First-principles data

According to DFT (PBEsol), ScAlRh2 in No. 225 (on the lattice of ScZrRh2) has a lowest optical phonon at the zone centre (negative if imaginary) of 135.2 cm⁻¹. According to DFT (r2SCAN), Co2Al2Ge in P-3m1 has a phonon-limited resistivity at 300 K of 11.5 μΩ cm. At the DFT (PBEsol) level, Be3CdZn3Te7 in No. 160 shows a lowest optical phonon at the zone centre (negative if imaginary) of 23.20 cm⁻¹, a mean electronic relative permittivity of 8.372, a mean lattice thermal conductivity at 300 K of 8.022 W/(m K), a lattice thermal conductivity across the c axis at 300 K of 9.471 W/(m K), a lattice thermal conductivity along the c axis at 300 K of 5.123 W/(m K) and a mean lattice thermal conductivity at 300 K with a single isotope of each element of 8.487 W/(m K). According to r2SCAN+D3(BJ)-ATM, Na3TaSe2S2 in Fmm2 has a volume of 29.4 Å³/atom. At the r2SCAN+D3(BJ) level, PtSeTe in No. 164 (remark: without LO-TO splitting) shows a top optical phonon of 209 cm-1. According to DFT (r2SCAN), LaRuGe in No. 129 has a density of states within about 0.2 eV of the Fermi level of 0.768 states/eV per atom, a Drude plasma energy (mean over directions) of 3.243 eV, a Drude plasma energy (in the basal plane) of 3.071 eV, a Drude plasma energy (along c) of 3.563 eV, a resistivity times mean free path, ρλ (mean over directions) of 15.80 10⁻¹⁶ Ω m² and a resistivity times mean free path, ρλ (in the basal plane) of 17.41 10⁻¹⁶ Ω m². According to DFT (PBEsol), Hf3BN in R3m has a phonon-limited resistivity at 300 K of 41.7 μΩ cm. At the WC level, ordered CaSe0.25Te0.75 in No. 65 (remark: without LO-TO splitting) shows a top optical phonon of 240 cm-1. When unstrained Cu2HgSnS4 (I-42m) is measured, the band gap is 0.9 eV (powder, diffuse reflectance). According to DFT (r2SCAN), stannite Cu2HgSnS4 (+1.5% biaxial strain in the (001) plane) has a computed band gap of 0.00 eV. According to M08-SO, YLiO2 in No. 194 has a computed smallest direct gap of 6.948 eV. At the AM05 level, PtAg in No. 59 shows a density of states within about 0.2 eV of the Fermi level of 0.440 states/eV per atom and a mean Fermi velocity of 6.991 10⁵ m/s. At the HSE06+BSE level, CaO3 in No. 41 shows a binding energy of the lowest direct exciton of 2.375 eV. At the DFT-LDA level, AgCu2SbS4 in No. 121 shows a computed band gap of 0.00 eV. According to DFT (r2SCAN), TiCuAl2 in P4/mmm has a lowest optical phonon at the zone centre (negative if imaginary) of 166.2 cm⁻¹. At the DFT (r2SCAN) level, La2CoNiO6 in No. 148 (+3.6% shear strain between [11-20] and [1-100]) (remark: without LO-TO splitting) shows a top optical phonon of 589 cm-1. According to DFT (PBEsol), SrCa5Se6 in No. 12 has a static permittivity of 12.1. According to hybrid DFT (HSE06), Cd3Mg2S4Te in R3m has a computed smallest direct gap of 1.440 eV. At the DFT (r2SCAN) level, pyrite-type GeN2 in Pa-3 (remark: without LO-TO splitting) shows a top optical phonon of 984 cm-1. According to DFT (r2SCAN), Mo7Rh in No. 123 has a density of 10.40 g/cm³, a mean distance to the nearest neighbour of 2.700 Å, a lattice constant a of 6.262 Å, a lattice constant c of 3.152 Å and a mean distance from the Rh site to its 14 nearest neighbours of 2.918 Å. At the DFT (r2SCAN) level, ordered Ga0.25Al0.75As in No. 164 shows a volume of 18.4 Å³/atom. According to DFT-LDA, ordered AlAs0.75Sb0.25 in No. 115 has a hole mass (harmonic mean over directions) of 0.206 m_e. According to SevenNet-0 (machine-learned potential), FeCo4Mn in No. 191 (+1.2% uniaxial strain along [0001]) has an energy relative to the unstrained cell of 1.286 meV/atom and a uniaxial stress, positive in tension of 3.132 GPa. At the DFT (PBEsol) level, GaAlB3N5 in R3m shows a birefringence (extraordinary less ordinary index) of 0.018. In the lab, Fe3Al (Fm-3m) shows a band gap of 0 eV (metallic, no gap). According to hybrid DFT (HSE06), D03 Fe3Al has a computed band gap of 0.00 eV.